DFT results

[AM05] SrBaRu2O6 (No. 225), biaxially strained by -4.5% in the (001) plane, cell otherwise fixed (remark: doubtful): magnetic moment per atom = 0.00 μ_B/atom
[PBE+U] Ca2YMn3O8 (No. 123): magnetic moment per atom = 0.86 μ_B/atom
[revPBE] Ag2MnSi (No. 225): magnetic moment per atom = 1.06 μ_B/atom
[PBEsol] tetragonal Sr3Ru2O7: magnetic moment per atom = 0.29 μ_B/atom
[r²SCAN] CsRb2MnF5 (No. 127): magnetic moment per atom = 0.56 μ_B/atom
[PBE] Pb2FeTaO6 (No. 123), ε_biax = -2% in the (100) plane: magnetic moment per atom = 0.40 μ_B/atom
[revPBE] Mn2IrPd (No. 123), constrained to the Mn2CoPd lattice: magnetic moment per atom = 2.08 μ_B/atom
[PBEsol] CoAl (P63/mmc): magnetic moment per atom = 0.28 μ_B/atom
[PBE+U] EuOs2B2 (No. 70): magnetic moment per atom = 1.33 μ_B/atom
[PBE+U] EuLaB12 (No. 123): magnetic moment per atom = 0.50 μ_B/atom
[r²SCAN] LiGaVO4 (C2/c): magnetic moment per atom = 0.00 μ_B/atom
[PBEsol] ScFeS3 (No. 221) (remark: doubtful): magnetic moment per atom = 0.51 μ_B/atom
[PBE+U] Rb2Mn3PdO6 (No. 160): magnetic moment per atom = 1.08 μ_B/atom
[LDA] B2 NiMn (No. 221), ε_biax = +2% in the (001) plane: magnetic moment per atom = 2.17 μ_B/atom
[PBE+U] RbCoRe2O8 (No. 164): magnetic moment per atom = 0.00 μ_B/atom
[PBEsol] SrFe2ZrO6 (No. 123), external pressure of 12 GPa: magnetic moment per atom = 0.32 μ_B/atom
[PBEsol] MnNiP (No. 189), ε_biax = +3% in the (0001) plane: magnetic moment per atom = 0.73 μ_B/atom
[PBE] ReMnAl2Sn2 (P-4m2): magnetic moment per atom = 0.45 μ_B/atom
[r²SCAN] CoFeNi2 (P4mm): magnetic moment per atom = 1.52 μ_B/atom
[PBEsol] MnFe (Pm-3m): magnetic moment per atom = 1.47 μ_B/atom
[optB86b-vdW] Nb3CrN4 (No. 12) (remark: not the ground state): magnetic moment per atom = 0.30 μ_B/atom
[vdW-DF-C09] PdCo2Ni (No. 25): magnetic moment per atom = 1.13 μ_B/atom
[HSE06] Ta3VS7Se (No. 156): magnetic moment per atom = 0.13 μ_B/atom
[PBE] CdCoBr4, ultrathin sheet: magnetic moment per atom = 0.50 μ_B/atom
[r²SCAN] Cs2Mn4O9 (I-42d): magnetic moment per atom = 0.80 μ_B/atom
[HSE06] PbRuO3 (No. 221), external pressure of 10 GPa: magnetic moment per atom = 0.40 μ_B/atom
[r²SCAN] MgCoCrO4 (Pnma): magnetic moment per atom = 0.43 μ_B/atom
[SCAN] LuDyFe4 (No. 216), ε_biax = +2.4% in the (001) plane: magnetic moment per atom = 0.46 μ_B/atom
[PBE+U] HgCr2O5 (Cmcm): magnetic moment per atom = 0.00 μ_B/atom
[revPBE] VCrI6, ultrathin sheet: magnetic moment per atom = 0.62 μ_B/atom
[AM05] H4CoO2Cl2 (No. 71): magnetic moment per atom = 0.33 μ_B/atom; vs observed: H4CoO2Cl2 (C2/m): saturation moment per atom 0.3333 μB (in a saturating field, 4 K, magnetization)
[AM05] CrTi3MoN5 (I4mm), on the lattice of CrTi3ZrN5: magnetic moment per atom = 0.22 μ_B/atom